1. Rb2CuVS4 in No. 70: LAK volume per atom 27 A^3/atom [experiment: volume = 26.55 Å³/atom (293 K, diffraction)]
2. RbTi2(PO4)3 in R-3c: r2SCAN0 volume per atom 13 A^3/atom [experiment: volume = 12.97 Å³/atom (295 K, diffraction)]
3. ErSi (erbium monosilicide) in No. 63: MS2 volume per atom 20 A^3/atom [experiment: volume = 20.49 Å³/atom (diffraction)]
4. Ni2Si in Pnma: vdW-DF2 (remark: it relaxed far from the starting structure) volume per atom 12 A^3/atom [experiment: volume = 10.92 Å³/atom (diffraction)]
5. Ti5Si3 in P63/mcm: PBE volume per atom 15 A^3/atom [experiment: volume = 15.57 Å³/atom (diffraction)]
6. alpha-manganese sulfate: r2SCAN+rVV10 volume per atom 12 A^3/atom [experiment: volume = 12.09 Å³/atom (diffraction)]
7. C14 GdRu2: LDA volume per atom 17 A^3/atom
8. half-Heusler ZrCoSb in F-43m: PBEsol volume per atom 18 A^3/atom
9. ZnB12O14(OH)10 in No. 14: RPBE volume per atom 10 A^3/atom [experiment: volume = 8.94 Å³/atom (296 K, diffraction)]
10. Hf3Ge2 in No. 127: SCAN volume per atom 18 A^3/atom
11. Co3Sn2S2 in R-3m: HSE06 volume per atom 16 A^3/atom [experiment: volume = 15.54 Å³/atom (diffraction)]
12. sapphire (alumina): rev-vdW-DF2 volume per atom 9 A^3/atom [experiment: volume = 8.50 Å³/atom (diffraction)]
13. rock-salt VO in Fm-3m: vdW-DF2 volume per atom 10 A^3/atom [experiment: volume = 8.74 Å³/atom (diffraction)]
14. NbMn2 Laves phase: PET-OMATPES (a learned potential that was trained on r2SCAN), at its own relaxed structure and not DFT's volume per atom 15 A^3/atom
15. TaNi3 in No. 11: RPBE volume per atom 13 A^3/atom [experiment: TaNi3 (Pmmn): volume = 12.22 Å³/atom (diffraction)]
16. HgCdSBr in No. 65: HSE06+D3 volume per atom 26 A^3/atom